Q: What does r2SCAN+rVV10 give for LuBO3 [Cmcm, #63]?
A: The calculated band gap E_g is 5.92 eV.

Q: What does HSEsol give for Ge11Si3Se20S8 [P222]?
A: The calculated band gap E_g is 2.06 eV.

Q: What does r2SCAN+U give for Ta2HfBa3Se9 [P63/mmc, #194]?
A: The calculated band gap E_g is 0.42 eV.

Q: What does HSE06 hybrid DFT give for Pb8LiCs7 [Pa-3, #205]?
A: The calculated band gap E_g is 1.28 eV.

Task: estimate the r2SCAN meta-GGA result for CuTaSe2 [P63mc].
Answer: calculated band gap E_g 0.00 eV

Task: estimate the DD-RSH-CAM with spin-orbit coupling result for TaHfBaKO6 [F-43m, #216].
Answer: calculated band gap E_g 5.42 eV

Q: What does HSE06 hybrid DFT give for TiCuTlCs2Te4 [P212121, #19]?
A: The calculated band gap E_g is 2.19 eV.

Q: What does r2SCAN meta-GGA give for SnTi16Pb14BaO48 [Pmm2, #25]?
A: The calculated band gap E_g is 1.70 eV.

Task: estimate the HSE06 hybrid DFT result for AlGa3O6 [R3, #146].
Answer: calculated band gap E_g 5.27 eV
Experimentally, Al0.5Ga1.5O3 (alloy, monoclinic beta, C2/m) has a band gap of 5.15 eV (film, XPS energy loss onset).

Q: What does DD-RSH-CAM with spin-orbit coupling give for Ga3AsSe3 [R3m, #160]?
A: The calculated band gap E_g is 1.78 eV.
Measurements on Ga2.25As0.75Se2.25 (alloy, sphalerite, F-43m) find a band gap of 1.7 eV (conductivity and Hall vs temperature).

Q: What does QSGW give for HfOS [P4/nmm, #129]?
A: The calculated band gap E_g is 2.55 eV.

Task: estimate the DD-r2SCANH with spin-orbit coupling result for VThO4Cl [C2/m, #12].
Answer: calculated band gap E_g 5.01 eV

Task: estimate the r2SCAN+rVV10 result for BaGe2Te5 [P1, #1].
Answer: calculated band gap E_g 0.57 eV

Task: estimate the HSE06 hybrid DFT result for NaSnSb [P63mc].
Answer: calculated band gap E_g 0.32 eV

Q: What does HSE06 hybrid DFT give for WB3As5 [P63mc]?
A: The calculated band gap E_g is 0.70 eV.

Q: What does HSE06 hybrid DFT give for NaK2P [R3m, #160]?
A: The calculated band gap E_g is 1.05 eV.

Q: What does HSE06 hybrid DFT give for Zn2CoS3 [I-4m2]?
A: The calculated band gap E_g is 3.34 eV.

Task: estimate the HSE06 hybrid DFT result for Ru2Ti3O11 [C2/c, #15].
Answer: calculated band gap E_g 1.55 eV

Task: estimate the HSE06 hybrid DFT result for Be5ZnTe6 [P3m1, #156].
Answer: calculated band gap E_g 2.56 eV

Q: What does DD-RSH-CAM with spin-orbit coupling give for corundum-type Ta2Mg4O9?
A: The calculated band gap E_g is 7.63 eV.

Q: What does r2SCAN+rVV10 give for AlAuTe2 [Ibam, #72]?
A: The calculated band gap E_g is 1.08 eV.

Q: What does HSE06 hybrid DFT give for Bi2NbRb7Sb2 [Imma, #74]?
A: The calculated band gap E_g is 0.91 eV.

Task: estimate the HSE06 hybrid DFT result for InSe2 [C2/m].
Answer: calculated band gap E_g 0.86 eV

Q: What does HSE06 hybrid DFT give for SnSiTe2 [Cm, #8]?
A: The calculated band gap E_g is 0.44 eV.